Computed values

Task: estimate the PBEsol result for ordered Mg2Sn0.5Si0.5O4 (space group P3m1).
Answer: bulk modulus B0 109 GPa

Q: What does PBE+D3 give for PbHgSe2 (space group R3m)?
A: The bulk modulus B0 is 25 GPa.

Task: estimate the PBE result for rock-salt NbC (space group Fm-3m).
Answer: bulk modulus B0 303 GPa
When NbC (Fm-3m) is measured, the bulk modulus is 281 GPa (powder, synchrotron X-ray diffraction in a diamond anvil cell to 38 GPa).

Q: What does Stillinger-Weber (force field) give for ordered CdTe0.25Se0.5S0.25 (space group P-42m)?
A: The bulk modulus B0 is 52 GPa.

Q: What does optB88-vdW give for fcc silver?
A: The bulk modulus B0 is 104 GPa.
Measurements on Ag (Fm-3m) find a bulk modulus of 103.6 GPa (fcc, 298 K).

Q: What does MACE-MPA-0 (machine-learned potential) give for TaNb4N5 (space group Amm2)?
A: The bulk modulus B0 is 406 GPa.

Q: What does MACE-MPA-0 (machine-learned potential) give for ordered Mg0.5Cd0.25Zn0.25S (space group Pm)?
A: The bulk modulus B0 is 56 GPa.

Task: estimate the SevenNet-0 (machine-learned potential) result for ordered SnCd0.5Zn0.5O2 (space group P4/mmm).
Answer: bulk modulus B0 119 GPa